{"formula": "Os4Ta3Li(116) slab", "sg": "I4/mmm", "xc": "DFT-r2SCAN", "surface energy per unit area [J/m^2]": 3.2}
{"formula": "HfSr6O8(210) slab", "sg": "Fm-3m", "xc": "DFT-r2SCAN", "surface energy per unit area [J/m^2]": 1.1}
{"formula": "AlFe4Si3(3-1-21) slab", "sg": "R3", "xc": "DFT-r2SCAN", "surface energy per unit area [J/m^2]": 2.0}
{"formula": "VAuO4", "sg": "P2_1/m", "xc": "r2SCAN+rVV10", "bulk modulus [GPa]": 47}
{"formula": "ordered TiGe0.5Si1.5", "sg": "C2", "xc": "DFT-r2SCAN", "density [g/cm^3]": 4.84, "E_compound − E_competing phases [meV atom⁻¹]": 67, "cohesive energy per atom [eV/atom]": 5.01, "DOS at the Fermi level [per eV per atom]": 0.36}
{"formula": "W5Si3", "sg": "P4/nmm", "xc": "DFT-r2SCAN", "elastic shear modulus [GPa]": 180, "Young's modulus (Y) [GPa]": 442}
{"formula": "Al2MgGe2(01-13) slab", "sg": "P-3m1", "xc": "DFT-r2SCAN", "vacuum work function [eV]": 4.4}
{"formula": "Ta2Sc5N5", "sg": "I4/mmm", "xc": "DFT-r2SCAN", "total magnetic moment per atom [μB per atom]": 0.0}
{"formula": "Pd5As", "sg": "C2/m", "xc": "DFT-r2SCAN", "volume per atom [Å^3/atom]": 15, "expt.": "Pd5As (C2): volume 14.81 Å³/atom (diffraction)"}
{"formula": "Pd7Zn6PbF42", "sg": "R-3", "xc": "r2SCAN, from the elastic constants", "polycrystalline longitudinal sound velocity [km/s]": 3.74, "polycrystalline transverse sound velocity [km/s]": 2.21, "elastic Debye temperature [K]": 299}
{"formula": "WV12Ta6TiS38", "sg": "P3", "xc": "DFT-r2SCAN", "volume per atom [Å^3/atom]": 19}
{"formula": "InNaSeS", "sg": "R3m", "xc": "DFT-HSE06", "calculated electronic band gap [eV]": 2.1}
{"formula": "Ba6Sb2Te3", "sg": "R-3c", "xc": "r2SCAN+rVV10", "heat of formation [eV/atom]": -1.6}
{"formula": "Bi3SbS6", "sg": "P2_1/m", "xc": "G0W0@r2SCAN (with r2SCAN's spin-orbit coupling added)", "smallest direct bandgap in single-shot GW (G₀W₀) with spin–orbit effects [eV]": 1.38, "smallest vertical gap minus band gap by single-shot GW including spin-orbit effects [eV]": 0.10}
{"formula": "Er3PdCu", "sg": "R3", "case": "(0001) surface", "xc": "DFT-r2SCAN", "surface energy per unit area [J/m^2]": 1.1}
{"formula": "Hf2Y2O7 pyrochlore(110) slab", "xc": "DFT-r2SCAN", "surface energy per unit area [J/m^2]": 1.2}